First-principles data

## vanadium palladium nitride V2PdN in R-3m
TM results
N(E) within ~0.2 eV of E_F: 0.830 states/eV per atom
mean Fermi speed: 3.375 10⁵ m/s

## yttrium manganese silicide YMn2Si2 in I4/mmm, constrained to the ScMn2Si2 lattice
PBEsol+DMFT results
long-time d-shell moment in the paramagnet (maximum over sites): 1.606 Bohr magnetons
maximum instantaneous local moment of a d shell: 2.404 Bohr magnetons

## Al2PSb in Cm, on the lattice of Ga2PSb
evGW0@r²SCAN results
calculated E_gap: 1.64 eV

## NaCl-type baria, +0.8% [001] uniaxial strain
r2SCAN meta-GGA results
energy relative to the unstrained structure: 0.441 meV atom⁻¹
uniaxial stress σ (positive in tension): 0.813 GPa

## Al4NP3 in Amm2, at 8 GPa
GFN1-xTB (tight binding) results
V/N: 17.7 Å³ per atom

## Sr2K2NiO2Te2 in I4/mmm
r2SCAN meta-GGA results
remark: not the ground state
wavenumber of the lowest-lying optical phonon at the Brillouin zone centre (negative if imaginary): 12.61 cm^-1

## HgZn3SeTe3 in R3m
r²SCAN+D3(BJ)-ATM results
electron effective mass: 0.06 m_e

## HfVCN in Pmn21
r2SCAN meta-GGA results
V/N: 10.9 Å³ per atom

## lithium silver aluminum telluride Li2AgAl3Te6 in P31m
HSE06 hybrid DFT results
highest Γ-point phonon frequency of the simulation cell: 344.6 cm^-1
excess enthalpy over a mechanical mixture of P3m1 AgAlTe2 and P3m1 LiAlTe2: -1.176 meV atom⁻¹

## inverse perovskite Ca3SnO, -3% [111] uniaxial strain
DFT (PBEsol) results
V/N: 21.4 Å³ per atom
measured: unstrained Ca3SnO (Pm-3m): volume 22.59 Å³/atom (diffraction)

## ScBiSbInO6 in R3
r2SCAN meta-GGA results
V/N: 14.9 Å³ per atom

## hafnium zirconium titanium sulfide HfZrTiS6 in P312, constrained to the HfZrTiSe6 lattice
r²SCAN+D3(BJ) results
wavenumber of the lowest-lying optical phonon at the Brillouin zone centre (negative if imaginary): 43.40 cm^-1

## CuInTe2 in R3m
PET-OMAD-S (machine-learned potential) results
V/N: 29.6 Å³ per atom
measured: CuInTe2 (I-42d): volume 29.33 Å³/atom (diffraction)

## copper zinc lead selenide Cu2ZnPbSe4 in I-42m
HSE03 results
calculated E_gap: 0.00 eV

## Li in Im-3m, +1.2% uniaxial strain along [001]
r2SCAN meta-GGA results
in-plane ρ_0 × λ (⊥ c): 9.644 10⁻¹⁶ Ω m²
ρ_0 × λ (∥ c): 9.643 10⁻¹⁶ Ω m²
energy relative to the unstrained structure: -0.067 meV atom⁻¹
uniaxial stress σ (positive in tension): -0.044 GPa

## MgZnO2 in P3m1, +4.5% uniaxial strain along [0001]
vdW-DF-cx results
energy relative to the unstrained structure: 7.625 meV atom⁻¹
uniaxial stress σ (positive in tension): 4.819 GPa

## strontium indium niobium oxide Sr2InNbO6 in Fm-3m
HSE06+BSE results
ground-state direct-exciton binding energy: 1.019 eV
excitation energy of the lowest-lying bright excitonic state: 4.775 eV
BSE refractive index at 589 nm: 2.189

## NbRuIrMo intermetallic in Pmmm, constrained to the NbRuIrCo lattice
HSE06 hybrid DFT results
N(E) within ~0.2 eV of E_F: 0.682 states/eV per atom
mean Fermi speed: 7.779 10⁵ m/s

## CsRbTe in P42/mmc
TASK results
electron effective mass: 0.39 m_e

## Y4ZnGa3 intermetallic in P4/mmm
HSE06 hybrid DFT results
N(E) within ~0.2 eV of E_F: 0.369 states/eV per atom

## Sc3In2GaN6 in P3m1
DFT (PBEsol) results
θ_D^el: 429.9 K

## CoSb3 (cobalt triantimonide) in Im-3, pressurized to 0.5 GPa
DFT (PBEsol) results
wavenumber of the lowest-lying optical phonon at the Brillouin zone centre (negative if imaginary): 78.83 cm^-1
Tr(κ_L)/3 at 300 K: 11.61 W m-1 K-1
average κ_L at 300 K (isotopically pure): 11.75 W m-1 K-1
measured: CoSb3 (Im-3) at ambient pressure: thermal conductivity 10 W/(m K) (300 K)

## ZrPd2In in P63/mmc
DFT (PBEsol) results
B_0: 152 GPa

## hafnium zirconium ruthenium nitride Hf2ZrRuN4 in P4mm
DFT (PBEsol) results
V/N: 11.2 Å³ per atom

## lanthanum yttrium gallium germanide LaYGaGe in Amm2
r2SCAN meta-GGA results
calculated E_gap: 0.00 eV

## PtNi2Ga intermetallic in P4/mmm
DFT (PBEsol) results
N(E) within ~0.2 eV of E_F: 0.896 states/eV per atom
mean Fermi speed: 2.562 10⁵ m/s
spin polarisation of the electronic states near the Fermi level: -27.32 %
highest spin magnetic moment among all atomic sites: 0.272 Bohr magnetons

## Na2NbO3F in I4mm
SevenNet-0 (machine-learned potential) results
wavenumber of the lowest-lying optical phonon at the Brillouin zone centre (negative if imaginary): -54.04 cm^-1

## cesium barium manganese bromide Cs2BaMnBr6 in P-3m1
PBEsol+DMFT results
calculated E_gap: 3.98 eV

## Al2In3N5 in Imm2
DFT-LDA results
ΔH_f: -0.74 eV/atom

## CsKAgAs in Ama2
DD-RSH-CAM results
calculated E_gap: 1.97 eV

## In8N5P3 in P3m1
r2SCAN meta-GGA results
ΔH_f: -0.05 eV/atom

## Ta8SiC3 in P-3m1
HSE06 hybrid DFT results
calculated E_gap: 0.00 eV